## Cr(OH)2 (space group C2/m)
r²SCAN results
cell volume per atom: 9.0 Å³ per atom

## Sr4CaCu2Hg (space group I4/mcm)
r²SCAN results
cell volume per atom: 33.2 Å³ per atom

## ZrRh3 (space group P63/mmc)
r²SCAN results
cell volume per atom: 15.3 Å³ per atom
experimental value: ZrRh3 (Pm-3m): volume = 14.68 Å³/atom (diffraction)

## TiWSi (space group P-62m)
r²SCAN results
cell volume per atom: 15.0 Å³ per atom